DFT results

DFT-PBE run on trigonal Hf₂GeO₆ [No. 164] finished: mean electron mass = 0.90 m_e
BLYP run on CdZnO2 [Cm] finished: calculated band gap = 0.21 eV
DFT (LDA) run on NaLaHfZrO6 [I-4] (remark: doubtful: it includes the strain energy of another functional's geometry) finished: energy of formation = -3.55 eV/atom
DFT (LDA) run on InAlPBi [Pm] (remark: without LO-TO splitting) finished: top optical phonon = 364 cm-1
MACE-MPA-0 (machine-learned potential) run on tetragonal Ca₂HfNbO₆ [No. 123] finished: lowest optical phonon at the zone centre (negative if imaginary) = -155.4 cm⁻¹
EAM (force field) run on Fe9PtPd2 [P4/mmm] finished: shear modulus (Hill average) = 42.54 GPa, Young's modulus (Hill average) = 116.3 GPa, elastic constant C11 = 171.5 GPa, elastic constant C12 = 131.4 GPa, elastic constant C13 = 136.7 GPa, elastic constant C33 = 159.1 GPa
DFT-PBEsol run on orthorhombic TiSi₂O₆ [No. 21] finished: calculated smallest direct gap = 4.152 eV
DFT-r2SCAN run on LiBO2 [P21/c], -0.5% biaxial strain in the (001) plane finished: lattice constant a = 5.799 Å, lattice constant b = 4.335 Å, lattice constant c = 6.403 Å, density = 2.254 g/cm³, mean distance to the nearest neighbour = 1.493 Å, shortest distance from Li to its first shell of neighbours = 1.927 Å; vs expt.: LiBO2 (monoclinic, infinite BO2 chains, P21/c): a = 5.853, b = 4.346 Å (single crystal, P2_1/c setting, single-crystal XRD, on the paper's own axes); unstrained LiBO2 (P21/c): density = 2.18 g/cm³
DFT-r2SCAN run on Sn2SeTe3 [Pm], on the lattice of Pt2SeTe3 finished: calculated band gap = 0.00 eV
DFT-PBEsol run on orthorhombic BC₂N [No. 17], -2.4% (010) biaxial strain, out-of-plane dimension fixed finished: static permittivity = 6.5
DFT (LDA) run on rhombohedral KBiF₄ [No. 166] (remark: doubtful) finished: mean electron mass = 1.31 m_e
PET-OMat-S (machine-learned potential) run on monoclinic Ga₂AlAs₃ [No. 8], ordered, space group Cm, 50% unlike pairs finished: energy relative to the Cm order with 44% unlike pairs = 0.221 meV/atom